Calculations on trigonal CsNbCl6 (space group P-31c, #163) with DFT (PBE) yield a theoretical lowest direct bandgap of 2.35 eV.
Calculations on AcMoO3 (space group Pnma) with r²SCAN+U yield a theoretical lowest direct bandgap of 3.33 eV.
Calculations on orthorhombic CsGaTeSe (space group Immm, #71) with HSE06 hybrid DFT yield a theoretical lowest direct bandgap of 2.33 eV.
Calculations on rhombohedral Sn2SeBr2 (space group R-3m, #166) with HSE06 hybrid DFT yield a theoretical lowest direct bandgap of 1.21 eV.
Calculations on monoclinic NaAlS2 (space group C2, #5) with r²SCANh yield a theoretical lowest direct bandgap of 4.21 eV, a volumetric mass density of 2.34 g/cm³ and an energy above the convex hull of competing phases of 63 meV/atom.
With r²SCAN+rVV10, we obtain for orthorhombic WO2Cl2 (space group Fmm2, #42) a theoretical lowest direct bandgap of 2.80 eV. In the lab, WO2Cl2 (Cc) shows a band gap of 2.8 eV (UV-vis diffuse reflectance).
Calculations on rhombohedral BiSb3Te6 (space group R3m, #160) with HSE06 hybrid DFT yield a theoretical lowest direct bandgap of 0.59 eV. When BiSb3Te6 (alloy, R-3m) is measured, the band gap is 0.17 eV (FTIR absorption edge).
With HSEsol, we obtain for ZnBeTe2 (space group I-42d) a theoretical lowest direct bandgap of 2.69 eV, a volumetric mass density of 5.53 g/cm³ and an energy above the convex hull of competing phases of 8 meV/atom.